Simulation summary

1. Rb2KTcO4 (space group I-4): r2SCAN unit-cell edge length a 6.397 Å, c-axis lattice parameter 7.850 Å, ρ_calc 3.845 g/cm^3, mean nearest-neighbour (NN) spacing 2.167 Å, shortest interatomic distance 1.809 Å
2. HfNb3CN2 (space group C2): r2SCAN unit-cell edge length a 6.306 Å, cell parameter along the b axis 8.803 Å, c-axis lattice parameter 4.446 Å
3. Y3ScO6 (space group No. 148), Y-site Mn, x_Mn = 8.33%: HSE06 unit-cell edge length a 9.339 Å, c-axis lattice parameter 10.88 Å, ⟨d_NN⟩ (dopant site, 6-fold coordination) 2.189 Å, relative change in volume per atom -1.909 %
4. Zr4CuP (space group P4/mcc): r2SCAN unit-cell edge length a 6.497 Å, c-axis lattice parameter 5.359 Å
5. Ga6N3As2Sb (space group Cm), Sn substituting for Ga (site 4 of 6), 1 in 18: PBEsol unit-cell edge length a 11.94 Å, cell parameter along the b axis 3.627 Å, c-axis lattice parameter 10.59 Å, ⟨d_NN⟩ (dopant site, 2-fold coordination) 2.457 Å, relative change in volume per atom 1.862 %
6. La2AgCu3Al4 (space group P-4m2): r2SCAN unit-cell edge length a 4.316 Å, c-axis lattice parameter 10.37 Å
7. Hf2SnSe4Te2 (space group P3m1), Zr incorporated on the Hf sublattice (Zr_Hf) (next to 3 Se and 3 Te), 1 in 8: r2SCAN+D3(BJ) unit-cell edge length a 3.853 Å, c-axis lattice parameter 19.35 Å, ⟨d_NN⟩ (dopant site, 6-fold coordination) 2.794 Å, relative change in volume per atom 0.091 %
8. SrRu2O6 (space group P-31m): r2SCAN unit-cell edge length a 5.257 Å, c-axis lattice parameter 5.117 Å; vs observed: a = 5.201, c = 5.23 Å (293 K, X-ray powder diffraction)
9. BaAu4As2 (space group C2/m): r2SCAN unit-cell edge length a 9.083 Å, cell parameter along the b axis 6.744 Å, c-axis lattice parameter 6.414 Å, ρ_calc 10.31 g/cm^3, mean nearest-neighbour (NN) spacing 2.623 Å, interaxial angle β in the conventional cell 118.2 deg
10. ScPtGe (space group Pnma): r2SCAN unit-cell edge length a 6.644 Å, cell parameter along the b axis 4.221 Å, c-axis lattice parameter 7.428 Å; vs observed: a = 6.585, b = 4.215, c = 7.414 Å (X-ray diffraction, on the paper's own axes)
11. MoIr, (110) film, about 10 Å thick ({100} on the underlying cubic axes): PBEsol unit-cell edge length a 3.873 Å, cell parameter along the b axis 3.878 Å, mean nearest-neighbour (NN) spacing 2.663 Å, distance between the outermost atomic planes 7.553 Å
12. Ba4Sc3O10 (space group I4/mmm), Sr incorporated on the Ba sublattice (Sr_Ba) (12-fold site), 1 in 8: r2SCAN unit-cell edge length a 4.161 Å, c-axis lattice parameter 29.95 Å, ⟨d_NN⟩ (dopant site, 12-fold coordination) 2.913 Å, relative change in volume per atom -0.777 %
13. SrAg2GeS4 (space group I222), Cu incorporated on the Ag sublattice (Cu_Ag), 1 in 8: HSE06 unit-cell edge length a 6.736 Å, cell parameter along the b axis 6.930 Å, c-axis lattice parameter 7.743 Å, ⟨d_NN⟩ (dopant site, 5-fold coordination) 2.614 Å, relative change in volume per atom -1.220 %
14. Ti2Sn (space group P63/mmc), Ta incorporated on the Ti sublattice (Ta_Ti) (11-fold site), 1 in 24: r2SCAN unit-cell edge length a 4.741 Å, c-axis lattice parameter 5.620 Å, ⟨d_NN⟩ (dopant site, 11-fold coordination) 2.942 Å, relative change in volume per atom 0.288 %
15. Zr2Pt3PdSi4 (space group P-4m2): r2SCAN unit-cell edge length a 3.902 Å, c-axis lattice parameter 10.58 Å
16. Ba3SrPt2O9 (space group P-3m1), Cs incorporated on the Ba sublattice (Cs_Ba) (9-fold site), 1 in 6: r2SCAN unit-cell edge length a 5.907 Å, c-axis lattice parameter 7.482 Å, ⟨d_NN⟩ (dopant site, 9-fold coordination) 3.037 Å, relative change in volume per atom 0.948 %
17. NbW4S5Se5 (space group Cm): r2SCAN+D3(BJ) unit-cell edge length a 12.71 Å, cell parameter along the b axis 3.272 Å, c-axis lattice parameter 14.68 Å, ρ_calc 7.877 g/cm^3, mean nearest-neighbour (NN) spacing 2.444 Å, interaxial angle β in the conventional cell 107.2 deg
18. IrRhNi2Al4 (space group R-3m): r2SCAN unit-cell edge length a 4.156 Å, c-axis lattice parameter 20.36 Å, ρ_calc 8.513 g/cm^3, mean nearest-neighbour (NN) spacing 2.541 Å, shortest interatomic distance 2.537 Å
19. InGa3Al2N6 (space group C2): HSE06 unit-cell edge length a 10.11 Å, cell parameter along the b axis 4.537 Å, c-axis lattice parameter 6.406 Å, ρ_calc 5.500 g/cm^3, mean nearest-neighbour (NN) spacing 1.921 Å, interaxial angle β in the conventional cell 108.2 deg
20. Mg15InCu4Ga4 (space group C2): r2SCAN unit-cell edge length a 13.87 Å, cell parameter along the b axis 9.427 Å, c-axis lattice parameter 9.405 Å
21. MgCd3Zn2O6 (space group Pm), Cu incorporated on the Zn sublattice (Cu_Zn) (site 1 of 2), 1 in 4: r2SCAN unit-cell edge length a 5.792 Å, cell parameter along the b axis 3.423 Å, c-axis lattice parameter 8.418 Å, ⟨d_NN⟩ (dopant site, 4-fold coordination) 2.033 Å, relative change in volume per atom -0.086 %
22. NbZn2Ga (space group P4/mmm): r2SCAN unit-cell edge length a 3.874 Å, c-axis lattice parameter 3.991 Å
23. Hf2Zr2S5Te3, Cl incorporated on the S sublattice (Cl_S) (site 3 of 5) in a sheet, 1 in 15: r2SCAN unit-cell edge length a 3.764 Å, cell parameter along the b axis 13.10 Å, distance between the outermost atomic planes 3.862 Å, ⟨d_NN⟩ (dopant site, 3-fold coordination) 2.741 Å, ΔA_atom/A_atom 0.452 %
24. Nb3V2N5 (space group Cm): r2SCAN unit-cell edge length a 7.473 Å, cell parameter along the b axis 2.886 Å, c-axis lattice parameter 9.724 Å, ρ_calc 7.483 g/cm^3, mean nearest-neighbour (NN) spacing 2.139 Å, interaxial angle β in the conventional cell 107.5 deg
25. CoNi4O8 (space group C2/m), Pd incorporated on the Ni sublattice (Pd_Ni) (site 3 of 3), 1 in 8: r2SCAN unit-cell edge length a 9.825 Å, cell parameter along the b axis 5.695 Å, c-axis lattice parameter 5.685 Å, ⟨d_NN⟩ (dopant site, 6-fold coordination) 1.983 Å, relative change in volume per atom 2.364 %
26. ZnMn3O7 (space group R-3), Li incorporated on the Zn sublattice (Li_Zn), 1 in 4: r2SCAN (remark: not the ground state) unit-cell edge length a 7.511 Å, c-axis lattice parameter 14.30 Å, ⟨d_NN⟩ (dopant site, 4-fold coordination) 1.964 Å, relative change in volume per atom -0.428 %
27. α-TiAu: r2SCAN unit-cell edge length a 3.326 Å, c-axis lattice parameter 6.086 Å; vs observed: a = 3.33 Å (TiCu type (B11), room-temperature phase)
28. Cr5P4 (space group I4/m), Mn incorporated on the Cr sublattice (Mn_Cr) (12-fold site), 1 in 15: PBEsol unit-cell edge length a 8.697 Å, c-axis lattice parameter 2.932 Å, ⟨d_NN⟩ (dopant site, 12-fold coordination) 2.513 Å, relative change in volume per atom -0.014 %
29. Ba3Ti2PbO9 (space group P-3m1), F incorporated on the O sublattice (F_O) (next to 2 Ti), 1 in 18: PBEsol unit-cell edge length a 5.785 Å, c-axis lattice parameter 7.134 Å, ⟨d_NN⟩ (dopant site, 2-fold coordination) 2.235 Å, relative change in volume per atom 2.833 %
30. Sr4PbO5 (space group I4): r2SCAN unit-cell edge length a 8.150 Å, c-axis lattice parameter 5.218 Å
31. Ti2Fe3As2 (space group R3m), Y incorporated on the Ti sublattice (Y_Ti) (13-fold site), 12.5% Y: r2SCAN unit-cell edge length a 4.047 Å, c-axis lattice parameter 19.60 Å, ⟨d_NN⟩ (dopant site, 13-fold coordination) 2.757 Å, relative change in volume per atom 2.982 %
32. Ga2Al4AsSb5 (space group Pmm2): r2SCAN unit-cell edge length a 4.304 Å, cell parameter along the b axis 12.93 Å, c-axis lattice parameter 6.064 Å